Computed values

We ran MACE-MPA-0+D3(BJ) (machine-learned potential) on monoclinic Lu4S5O in Cm, no. 8 and found that its heat of formation is -2.40 eV per atom.
When monoclinic Pt4Si3Ge in Pm, no. 6 (+1.5% biaxial strain in the (001) plane) is calculated with r2SCAN, the first-shell Pt bond distance (max.) is 3.053 Å and the (001) out-of-plane strain is -1.377 %.
We ran r2SCAN on Ga3PAs2 in Cm (Cm order) and found that its lattice parameter a is 6.849 Å, its lattice parameter b is 11.86 Å, its lattice constant c is 6.850 Å, its volumetric mass density is 4.937 g/cm^3, its mean nearest-neighbour distance is 2.398 Å and its angle β between the conventional lattice vectors a and c is 109.5 degrees.
When trigonal CoCd5O6 (cobalt cadmium oxide) in P3m1, no. 156 is calculated with PBE, the DOS within ~0.4 eV of EF is 0.192 states/eV per atom, the spin polarization near EF is -82.72 % and the max. atomic spin moment ms is 2.659 μB.
When rhombohedral Zn2InAl3O8 (zinc indium aluminum oxide) in R-3m, no. 166 is calculated with PBE, the computed band gap is 2.84 eV.
When AgBr (Fm-3m) is measured, the highest zone-centre phonon is 79 cm⁻¹ (290 K, far-infrared reflection). We ran PET-MAD-S 1.6 (machine-learned potential) on rock-salt AgBr in Fm-3m, no. 225 (remark: without LO-TO splitting) and found that its highest Γ-point phonon frequency is 78 cm-1.
When monoclinic GaSb4As5 in Cm, no. 8 is calculated with r2SCAN, the hole effective mass (harmonic mean over directions) is 0.404 mₑ.
When Ge2N2O in Cmc21 is calculated with GW (G0W0 from PBE), the computed direct gap Eg,dir is 4.606 eV.